Calculated properties

Calculations on tetragonal CNi2 in I4/mcm with DFT (PBEsol) yield a density of 8.478 g/cc, an average nearest-neighbor distance ⟨d_NN⟩ of 2.064 Å, a lattice constant a of 4.719 Å, a cell parameter along the c axis of 4.552 Å and a mean C-site bond distance (CN = 10) of 2.106 Å.

With DFT (PBEsol), we obtain for cubic PbSc3Se4 in Pm-3m a density of 6.202 g/cc, an average nearest-neighbor distance ⟨d_NN⟩ of 2.803 Å, a lattice constant a of 5.606 Å, an average bond length from Sc to its 6 closest atoms of 2.803 Å and an average bond length from Pb to its 6 closest atoms of 2.803 Å.

With DFT (PBEsol), we obtain for half-Heusler PtSbSc a density of 9.579 g/cc, an average nearest-neighbor distance ⟨d_NN⟩ of 2.731 Å, a lattice constant a of 6.307 Å and a mean Pt-site bond distance (CN = 8) of 2.731 Å. Experiment gives it a = 6.312 Å (powder).

With DFT (PBEsol), we obtain for monoclinic ordered Cd0.25Zn0.75O in Cm a density of 6.009 g/cc, an average nearest-neighbor distance ⟨d_NN⟩ of 1.996 Å, a lattice constant a of 12.19 Å, a b-axis lattice constant of 3.310 Å, a cell parameter along the c axis of 5.767 Å and an angle between the a and c axes of the conventional cell of 117.8 degrees.

With r2SCAN meta-GGA, we obtain for Mo2ZrTiN4 in P4mm a density of 7.695 g/cc, an average nearest-neighbor distance ⟨d_NN⟩ of 2.166 Å, a lattice constant a of 3.050 Å, a cell parameter along the c axis of 8.976 Å and a mean Mo-site bond distance (CN = 6) of 2.191 Å.

With DFT (PBEsol), we obtain for cubic BaCl2 a density of 3.638 g/cc, an average nearest-neighbor distance ⟨d_NN⟩ of 3.137 Å, a lattice constant a of 7.244 Å and a mean Ba-site bond distance (CN = 8) of 3.137 Å. As measured, BaCl2 (Fm-3m) has a = 7.34 Å (fluorite). As measured, BaCl2 (Pnma) has a density of 3.856 g/cm³ (listed as specific gravity).

With DFT (PBEsol), we obtain for tetragonal Co2Si2Y in I4/mmm a density of 6.148 g/cc, an average nearest-neighbor distance ⟨d_NN⟩ of 2.394 Å, a lattice constant a of 3.833 Å, a cell parameter along the c axis of 9.671 Å and a mean Co-site bond distance (CN = 4) of 2.247 Å. Experiment gives it a = 3.888, c = 9.734 Å (powder, X-ray diffraction).

Calculations on orthorhombic Mo2NbTi in Cmmm with DFT (PBEsol) yield a density of 8.723 g/cc, an average nearest-neighbor distance ⟨d_NN⟩ of 2.692 Å, a lattice constant a of 3.183 Å, a b-axis lattice constant of 4.535 Å, a cell parameter along the c axis of 8.774 Å and a mean Ti-site bond distance (CN = 8) of 2.722 Å.

Calculations on A15 SnV3 with r2SCAN meta-GGA yield a density of 7.502 g/cc, an average nearest-neighbor distance ⟨d_NN⟩ of 2.540 Å, a lattice constant a of 4.935 Å and a mean V-site bond distance (CN = 14) of 2.868 Å. Experiment gives SnV3 (Pm-3n) a = 4.97 Å (diffraction).

With DFT (PBEsol), we obtain for rock-salt CTi (-0.8% equibiaxial strain in (110)) a density of 5.084 g/cc, an average nearest-neighbor distance ⟨d_NN⟩ of 2.129 Å, a shortest Ti–neighbor distance in the first coordination shell of 2.129 Å, a longest center-to-vertex distance in the Ti coordination polyhedron of 2.143 Å and a (110) out-of-plane strain of 0.471 %. Experimentally, unstrained CTi (NaCl type, Fm-3m) has a density of 4.938 g/cm³ (theoretical (from lattice)).

Calculations on cubic Ir3Nb in Pm-3m with DFT (PBEsol) yield a density of 19.03 g/cc, an average nearest-neighbor distance ⟨d_NN⟩ of 2.744 Å, a lattice constant a of 3.880 Å and a mean Nb-site bond distance (CN = 12) of 2.744 Å. In the lab, Ir3Nb (Pm-3m) shows a density of 18.8 g/cm³ (L12) and a = 3.89 Å (L1_2).

Calculations on rhombohedral GeP3 in R-3m with DFT (PBEsol) yield a density of 4.035 g/cc, an average nearest-neighbor distance ⟨d_NN⟩ of 2.292 Å, a lattice constant a of 7.043 Å, a cell parameter along the c axis of 9.516 Å and a mean Ge-site bond distance (CN = 6) of 2.602 Å. In experiments on it, a = 7.05, c = 9.932 Å (diffraction).

Calculations on trigonal Au3CsTe2 in P-3m1 with r2SCAN meta-GGA yield a density of 7.566 g/cc, an average nearest-neighbor distance ⟨d_NN⟩ of 2.842 Å, a lattice constant a of 6.764 Å, a cell parameter along the c axis of 5.423 Å and a mean Te-site bond distance (CN = 3) of 2.604 Å.

Calculations on B2 CuPd (-1.2% equibiaxial strain in (001)) with DFT (PBEsol) yield a density of 10.89 g/cc, an average nearest-neighbor distance ⟨d_NN⟩ of 2.563 Å, a shortest Cu–neighbor distance in the first coordination shell of 2.563 Å, a longest center-to-vertex distance in the Cu coordination polyhedron of 2.563 Å and a (001) out-of-plane strain of 2.121 %.

Calculations on trigonal ordered Ga0.25Al0.75As in P3m1 with DFT (PBEsol) yield a density of 4.087 g/cc, an average nearest-neighbor distance ⟨d_NN⟩ of 2.456 Å, a lattice constant a of 4.005 Å, a cell parameter along the c axis of 13.17 Å and a mean As-site bond distance (CN = 4) of 2.458 Å.

Calculations on tetragonal Ge2Si2TaW in P4/mmm with DFT (PBEsol) yield a density of 10.75 g/cc, an average nearest-neighbor distance ⟨d_NN⟩ of 2.646 Å, a lattice constant a of 3.272 Å, a cell parameter along the c axis of 8.164 Å and a mean Ta-site bond distance (CN = 10) of 2.723 Å.

Calculations on AgCuSi in P63/mmc with DFT (PBEsol) yield a density of 7.719 g/cc, an average nearest-neighbor distance ⟨d_NN⟩ of 2.543 Å, a lattice constant a of 4.183 Å, a cell parameter along the c axis of 5.663 Å and a mean Ag-site bond distance (CN = 12) of 2.800 Å.

Calculations on rhombohedral AgBiTe2 in R-3m with DFT (PBEsol) yield a density of 8.441 g/cc, an average nearest-neighbor distance ⟨d_NN⟩ of 2.998 Å, a lattice constant a of 4.346 Å, a cell parameter along the c axis of 20.64 Å and a mean Te-site bond distance (CN = 6) of 3.045 Å. When AgBiTe2 (phase not stated) is measured, the density is 8.14 g/cm³ (X-ray density).

Calculations on cubic AgBr6Cs2Y in Fm-3m with r2SCAN meta-GGA yield a density of 4.386 g/cc, an average nearest-neighbor distance ⟨d_NN⟩ of 3.029 Å, a lattice constant a of 11.26 Å and a mean Y-site bond distance (CN = 6) of 2.783 Å.

Calculations on trigonal CWZr in P3m1 with DFT (PBEsol) yield a density of 11.26 g/cc, an average nearest-neighbor distance ⟨d_NN⟩ of 2.178 Å, a lattice constant a of 3.114 Å, a cell parameter along the c axis of 5.039 Å and a mean Zr-site bond distance (CN = 3) of 2.266 Å.

Calculations on hexagonal CuMgP in P63/mmc with DFT (PBEsol) yield a density of 4.299 g/cc, an average nearest-neighbor distance ⟨d_NN⟩ of 2.446 Å, a lattice constant a of 3.887 Å, a cell parameter along the c axis of 7.015 Å and a mean Mg-site bond distance (CN = 12) of 2.848 Å.

With DFT (PBEsol), we obtain for rhombohedral LiS2Y in R-3m a density of 3.388 g/cc, an average nearest-neighbor distance ⟨d_NN⟩ of 2.692 Å, a lattice constant a of 3.862 Å, a cell parameter along the c axis of 18.21 Å and a mean S-site bond distance (CN = 6) of 2.697 Å. Experimentally, it has a = 3.898, c = 18.56 Å.

Calculations on LaNi2Si2 in I4/mmm with DFT (PBEsol) yield a density of 6.538 g/cc, an average nearest-neighbor distance ⟨d_NN⟩ of 2.487 Å, a lattice constant a of 4.071 Å, a cell parameter along the c axis of 9.577 Å and a mean Ni-site bond distance (CN = 4) of 2.322 Å. Experimentally, it has a = 4.111, c = 9.69 Å (BaAl4 type).

Calculations on CsCl-type RuSi with DFT (PBEsol) yield a density of 8.703 g/cc, an average nearest-neighbor distance ⟨d_NN⟩ of 2.520 Å, a lattice constant a of 2.910 Å and a mean Si-site bond distance (CN = 8) of 2.520 Å. Experiment gives RuSi (Pm-3m) a density of 8.5 g/cm³ (β, B2) and a = 2.9 Å (α, CsCl type).